Computed values

MnPd4 [I4/m], (001) slab, 5.9 Å film by vdW-DF-C09 (remark: not the ground state) → magnetic moment 0.95 μB/atom
CaLaAuGe [F-43m] by r²SCAN → N(E) within ~0.4 eV of EF 0.263 states/eV per atom
La2CuZnSi2 [P-6m2], neutral silicon monovacancy (VSi) (next to 3 Zn), 24-atom cell by r²SCAN → N(E) within ~0.4 eV of EF 0.680 states/eV per atom
Nb5Ru3 [Cmmm] by GGA-PBEsol → calculated energy gap 0.00 eV
ZrCo4P2 [P42/mnm], (001) surface, 3.5 Å film by GGA-PBEsol → mean nearest-neighbour (NN) spacing 2.256 angstrom, film thickness (nucleus to nucleus) 2.138 angstrom, shortest nearest-neighbor distance 2.193 angstrom
Ni3RhAl8 [Pm-3m] by mBEEF → average volume per atom 15.2 Å³ per atom
Ag5Al [P4/mmm], neutral silver monovacancy (VAg) (site 3 of 3), 24-atom cell, Ag-rich by r2SCAN+D3(BJ) → defect formation energy 1.04 eV
Ca2RhN2 [I4/mmm], neutral hydrogen interstitial (H_i), 25-atom cell, from the pure elements by HSE (remark: doubtful: it includes the strain energy of another functional's geometry) → defect formation energy -0.10 eV
Y2ScCu3 [P4/mmm], neutral scandium monovacancy (VSc), 24-atom cell, from the pure elements by GGA-PBEsol → defect formation energy 2.69 eV
MgZn3Se2Te2 [Cm] by r2SCAN+D3(BJ)-ATM → ΔEf -0.76 eV per atom
Mg2Cd3S4Se [Imm2], (100) slab, 8.2 Å film by HSE03 (remark: doubtful: it includes the strain energy of another functional's geometry) → surface energy γ 0.45 J/m2
Pb2SeTe [Pmm2] by HLE17 → calculated largest Eg near the Fermi energy 1.181 eV, calculated ε(lowest unoccupied) − ε(highest occupied) 1.181 eV [observed: PbSe0.5Te0.5 (alloy, Fm-3m): band gap = 0.3 eV (300 K, optical gap)]
Ta12RhAuSb2 [Pmm2] by GGA-PBEsol → N(E) within ~0.4 eV of EF 0.825 states/eV per atom, mixing energy relative to Ta6RhSb and Ta6AuSb in the P-4m2 structure -1.798 meV/atom
VAlO3 [P21/m], (100) slab, 14.7 Å film by r²SCAN (remark: not the ground state) → largest local spin magnetic moment μ_spin 1.698 μ_B
Cu2HgI4 [P-42m], neutral mercury-on-iodine antisite defect (HgI), 28-atom cell, from the pure elements by HSE (remark: doubtful: it includes the strain energy of another functional's geometry) → defect formation energy 1.87 eV
YbCu4Al8 [Immm], neutral copper-on-aluminum antisite defect (CuAl) (14-fold site), 26-atom cell, from the pure elements by MACE-MPA-0 (machine-learned potential) → defect formation energy -0.01 eV
Pb3SnS4 [P21/m], (010) slab, 6.2 Å film by r²SCAN → ionization potential 4.49 eV
La6SnP2Se3 [P-1], neutral selenium interstitial (Se_i), 36-atom cell by r2SCAN+SOC → N(E) within ~0.4 eV of EF 0.356 states/eV per atom
ScAu, (110)-oriented film, about 14 Å thick, with Mn for the outermost Sc by r²SCAN → N(E) within ~0.2 eV of EF 0.515 states/eV per atom, spin polarisation in the vicinity of the Fermi level -4.17 %, largest local spin magnetic moment μ_spin 4.350 μ_B
BiFeAl2O6 [R3] by GGA-PBEsol (remark: not the ground state) → calculated largest Eg near the Fermi energy 0.781 eV, calculated ε(lowest unoccupied) − ε(highest occupied) 0.781 eV
NbIr3 [Pm-3m], tantalum-for-iridium substitution (TaIr), 1 in 24 by GGA-PBEsol → substitutional energy 0.65 eV
ZnFePO5 [P-1] by r²SCAN → largest local spin magnetic moment μ_spin 3.945 μ_B
SrTiF6 [R-3m], (11-20) slab, 14.3 Å film by SOGGA → ionization potential 9.16 eV
KHgSe, (001) film, about 7 Å thick (on the ordered crystal's own axes), with Cs for the outermost K by GGA-PBEsol → ionization potential 2.46 eV